First-principles data

CuInTiS3 (Cmcm); r2SCAN meta-GGA; volume 19 Å³ per atom
Ta8W7Au6 (C2/m); r2SCAN meta-GGA; formation energy -0.1 eV per atom
MgBe3S4 (P3m1); HSE06 hybrid DFT; calculated band gap 3.5 eV
CsMg4B3N6 (C2/m); r2SCAN meta-GGA; bulk modulus 76 GPa
Bi2CoO6 (P42/mnm); r²SCAN+U; formation energy -1.1 eV per atom
SmRu2P2 (I4/mmm); r2SCAN meta-GGA; shear modulus 101 GPa; Young's modulus 249 GPa
AlN (Pbam); r2SCAN meta-GGA; volume 11 Å³ per atom [observed: AlN (P63mc): volume = 10.43 Å³/atom (diffraction)]
Sr3Ge2 (P4/mbm); r2SCAN meta-GGA; shear modulus 16 GPa; Young's modulus 42 GPa